- Ru$_2$ZnSn (P4/mmm): MS2 (remark: doubtful: it includes the strain energy of another functional's geometry) E$_f$ -0.1 eV/atom
- Ag$_2$Se (Fm$\bar{3}$m): PBEsol atomic volume 21 Å3/atom [measured: Ag2Se (P212121): volume 19.80 Å³/atom (diffraction)]
- InGaS2, sheet, two layers, turned 180°, S over S: HSE06@PBE computed band gap 2.4 eV
- LiInAu$_2$B$_4$C$_4$ (P$\bar{3}$m1), (2,2) superlattice: vdW-DF-cx N(E) within ~0.4 eV of E$_F$ 0.300 states/eV per atom
- ordered SnS$_{1.5}$Te$_{0.5}$ (C2): PBE hole conductivity effective mass (directional harmonic mean) 1.134 m0
- Ti$_2$FeNiSn$_2$ (P$\bar{4}$m2), (1,1) superlattice: PBE magnetic moment per atom 0.3 Bohr magnetons per atom
- Bi$_2$Se$_2$Te, two-dimensional crystal, parallel-stacked bilayer, Se on top of Se: PBE+D3(BJ) ionization potential 5.6 eV
- ordered RhSi$_{0.5}$Ge$_{0.5}$ (Pmc2$_1$), (1,1) superlattice: SevenNet-0 (machine-learned potential) bulk elastic modulus 159 GPa
- Bi$_2$Te$_2$S, two-dimensional crystal, 2L, parallel, top-layer Te over bottom-layer S: rVV10 ionization potential 5.3 eV
- ordered Sn$_{0.25}$Si$_{0.25}$Ge$_{0.5}$ (P3m1): PBEsol a-axis lattice constant 4.114 Å, c-axis lattice parameter 6.788 Å, crystal density 4.875 g/cm³, mean nearest-neighbour distance 2.471 Å, mean bond length at the Sn site for 4-fold coordination 2.576 Å
- ordered Cs$_{0.5}$Rb$_{0.5}$O (Pmmm), (2,2) superlattice: PBE hole conductivity effective mass (directional harmonic mean) 2.483 m0
- ordered Hf$_{0.5}$Zr$_{0.5}$SSe$_{0.5}$Te$_{0.5}$ (Pm), (2,2) superlattice: LDA (remark: doubtful: it includes the strain energy of another functional's geometry) E$_f$ -1.4 eV/atom
- orthorhombic C2 N2 Nb1 Ta1 W2 (Pmm2, No. 25), 1/1 SL: r2SCAN crystal density 13.50 g/cm³, mean nearest-neighbour distance 2.208 Å, a-axis lattice constant 2.859 Å, b 2.936 Å, c-axis lattice parameter 10.16 Å, mean bond length at the Ta site for 6-fold coordination 2.209 Å
- NbS$_2$, two-dimensional crystal, bilayer, 0° twist, S at the hollow site: PBE+D3(BJ) E$_{vac}$ − E$_F$ 6.1 eV
- MoSTe, two-dimensional crystal: LDA (remark: doubtful) ionization potential 6.0 eV
- VPO$_3$, two-dimensional crystal, 2L, θ = 180°, O atop O: PBE+D3(BJ) interlayer separation d (center to center) 5.972 Å
- ZrSeTe, two-dimensional crystal: PBE+D3(BJ) N(E) within ~0.2 eV of E$_F$ 0.264 states/eV per atom
- Na$_2$AuAs (Cmcm): r2SCAN (remark: doubtful: it includes the strain energy of another functional's geometry) E$_f$ -0.6 eV/atom
- SnTe$_2$, two-dimensional crystal, 2L, θ = 180°, Te atop Te: RPBE+D3 E$_{vac}$ − E$_F$ 5.0 eV
- ordered PtSSe$_{0.5}$Te$_{0.5}$ (Pm): PBEsol N(E) within ~0.4 eV of E$_F$ 0.255 states/eV per atom
- Ni$_3$Sn$_2$BiSb (Cm), (1,1) superlattice: r2SCAN (remark: doubtful: it includes the strain energy of another functional's geometry) E$_f$ -0.1 eV/atom
- ordered GaTe$_{0.5}$Se$_{0.5}$, two-dimensional crystal, 180°-twisted bilayer with Te in the hollow position: r2SCAN+D3(BJ) computed band gap 1.4 eV
- ordered NiP$_{0.5}$As$_{0.5}$ (P$\bar{6}$m2): PBEsol atomic volume 13 Å3/atom
- WN (P6$_3$/mmc): rev-vdW-DF2 atomic volume 10 Å3/atom [measured: WN (P-6m2): volume 10.23 Å³/atom (diffraction)]